{"compound": "Ta6In3C4", "space_group": "R-3m", "method": "r²SCAN", "bulk modulus [GPa]": 166}
{"compound": "Sb2Te3", "space_group": "C2/m", "method": "r2SCAN+D4", "bulk modulus [GPa]": 23, "experiment": "Sb2Te3 (R-3m): bulk modulus 44.8 GPa (single crystal)"}
{"compound": "Li2Mg9HfW4O24", "space_group": "R3", "method": "r2SCAN+U, at 0 K, by one route", "spontaneous polarisation [μC/cm²]": 72.5}
{"compound": "hexagonal Ra₂CePtO₆", "space_group": "P6₃/mmc, hexagonal", "method": "r2SCAN+U", "calculated least direct gap [eV]": 1.92}
{"compound": "rhombohedral Ga₈C₃N₄", "space_group": "R3̄m, rhombohedral", "method": "r²SCAN", "magnetic moment [μB per atom]": 0.00}
{"compound": "monoclinic CeMoO₄Cl", "space_group": "C2/m, monoclinic", "method": "r²SCAN", "volume [Å³ per atom]": 19.1, "experiment": "CeMoO4Cl (Pc): volume 15.71 Å³/atom (297 K, diffraction)"}
{"compound": "monoclinic Ba₅Ru₈O₂₄(O₂)₂", "space_group": "C2/m, monoclinic", "method": "r²SCAN", "bulk modulus [GPa]": 88}
{"compound": "hexagonal Hf₃Ti₃BBi₂", "space_group": "P6̄2m, hexagonal", "method": "r²SCAN", "volume [Å³ per atom]": 19.0}